First-principles data

Compound & Space group & System & Method & Remark & Result & expt. \\
\hline
rhombohedral LaCr2BO6 & R32 & +1.5% shear deformation between [1-100] and [0001] & MACE-MPA-0 (machine-learned potential) & - & energy relative to the unstrained cell 0.254 meV/atom; shear stress 0.491 GPa & - \\
monoclinic Fe7Rh4Ni3 & Pm & cell parameters taken from Fe7Co4Ni3 & PBEsol & - & magnetic moment 1.26 μB per atom & - \\
PtAu & P-6m2 & +2.25% biaxial strain in the (0001) plane & PBEsol & - & strain normal to the (0001) plane -2.220 % & - \\
cuprite Cu2O & - & (001) plane strained biaxially by +4.5%, remaining dimensions unchanged & PBE & - & mean in-plane stress, positive in tension 8.345 GPa & - \\
hexagonal HfRe2 & P63/mmc & ε_biax = -0.75% in the (0001) plane & SevenNet-l3i5 (machine-learned potential) & - & volume 17.4 Å³ per atom & - \\
Sr3WO6 & R-3 & on the lattice of Ca3WO6 & rSCAN & - & hole mass (harmonic mean over directions) 3.280 m_e & - \\
tetragonal TlNaNiF4 & I4mm & - & PBEsol & - & largest spin moment on one atom 1.696 μB & - \\
Hf2SnSiO8 & I-4m2 & +2% biaxial strain in the (100) plane & PBE & - & energy relative to the unstrained cell 8.147 meV/atom; mean in-plane stress, positive in tension 5.857 GPa & - \\
tetragonal TiTa & P4/mmm & - & PET-OMat-S (machine-learned potential) & - & formation energy 0.12 eV per atom & - \\
A15 V3Si & - & ε_biax = +1% in the (001) plane & PBEsol & - & density of states within about 0.2 eV of the Fermi level 1.466 states/eV per atom & - \\
rhombohedral Na2BiSbO6 & R3 & ε_biax = -0.5% in the (0001) plane & PBE & - & energy relative to the unstrained cell 0.624 meV/atom; mean in-plane stress, positive in tension -1.166 GPa & - \\
monoclinic ZrS3 & P21/m & - & r²SCAN+D3(BJ) & - & lowest optical phonon at the zone centre (negative if imaginary) 83.34 cm⁻¹ & - \\
orthorhombic Ta2ZnPb & Pmmm & - & PBE & - & lowest optical phonon at the zone centre (negative if imaginary) -55.18 cm⁻¹ & - \\
orthorhombic NiAuSn8 & C222 & - & r2SCAN & - & density of states within about 0.2 eV of the Fermi level 0.367 states/eV per atom & - \\
cubic MgCo3Sn4O12 & Im-3 & - & PBE+U & - & magnetic moment 0.15 μB per atom & - \\
tetragonal Sr2ZrTiO6 & I4/m & +0.5% [001] uniaxial strain & rigid-ion Morse (force field) & - & energy relative to the unstrained cell 0.215 meV/atom; uniaxial stress, positive in tension 1.045 GPa & - \\
rock-salt ScN & Fm-3m & -2.4% uniaxial strain along [110], other dimensions held & r2SCAN & doubtful: the gap is so narrow that the bands may be crossed or inverted & calculated smallest direct gap 1.045 eV & unstrained ScN (rock-salt, Fm-3m): smallest direct gap = 2.1 eV \\
TiTaC2 & P4/mmm & - & PBEsol & - & elastic Debye temperature 720.0 K & - \\
hexagonal Sc2InAlO6 & P-6m2 & - & MACE-MPA-0+D3(BJ) (machine-learned potential) & - & volume 11.8 Å³ per atom & - \\
monoclinic TaNbSe5 & Cm & - & MACE-MPA-0 (machine-learned potential) & doubtful: it relaxed to a cell whose proportions differ from the given one's by over 8% & bulk modulus 23 GPa & - \\
tetragonal Fe5B2P & I4/mcm & ε_biax = +3% in the (001) plane & PBEsol & doubtful & energy relative to the unstrained cell 14.49 meV/atom & - \\
monoclinic TiWAl6 & C2/m & [010] axis strained by +3%, remaining dimensions unchanged & WC & - & density of states within about 0.2 eV of the Fermi level 0.362 states/eV per atom & - \\
SnGeSe2 & - & sheet & PBEsol & - & lattice constant a 4.072 Å; lattice constant b 4.233 Å; mean distance to the nearest neighbour 2.600 Å; height between the outermost atoms 2.672 Å; shortest distance from Se to its first shell of neighbours 2.518 Å; longest distance from Se to its first shell of neighbours 3.042 Å & - \\
tetragonal Co2NiSi6 & I4/mmm & ε_biax = +2% in the (100) plane & r2SCAN & - & density of states within about 0.2 eV of the Fermi level 0.243 states/eV per atom & - \\
ceria (CeO2) & Fm-3m & +1% biaxial strain in the (001) plane & PBE+D3 & - & volume 13.6 Å³ per atom & unstrained CeO2 (Fm-3m): volume = 13.19 Å³/atom (295 K, diffraction) \\
GaSBr & - & free-standing 2D crystal & PBEsol+SOC & - & hole mass (harmonic mean over directions) 0.423 m_e & - \\
monoclinic Sr2CP2Cl2 & C2/m & - & LDA & - & calculated band gap 1.34 eV & - \\
trigonal SnMoSSe3 & P3m1 & - & rev-vdW-DF2 & - & density 6.035 g/cm³; mean distance to the nearest neighbour 2.636 Å; lattice constant a 3.403 Å; lattice constant c 13.26 Å; mean distance from the Sn site to its 6 nearest neighbours 2.776 Å & - \\
CaCu5-type LaCo5 & - & [1-100] axis strained by +1%, remaining dimensions unchanged & MACE-MPA-0 (machine-learned potential) & - & energy relative to the unstrained cell 0.577 meV/atom; uniaxial stress, positive in tension 1.253 GPa & - \\
monoclinic NiPS3 & C2/m & +3% [100] uniaxial strain & vdW-DF-cx & not the ground state; doubtful & energy relative to the unstrained cell 5.329 meV/atom; uniaxial stress, positive in tension 3.349 GPa & - \\
tetragonal ScInN2 & P4/mmm & - & PBEsol & - & elastic constant C33 310.9 GPa; elastic constant C44 129.2 GPa; Poisson's ratio (Hill average) 0.242; longitudinal speed of sound in a polycrystal 7.378 km/s; transverse speed of sound in a polycrystal 4.303 km/s; elastic Debye temperature 621.6 K & - \\
MoSSe & - & free-standing 2D crystal, under an in-plane biaxial strain of +1% & rSCAN & doubtful & ionization energy 5.45 eV & - \\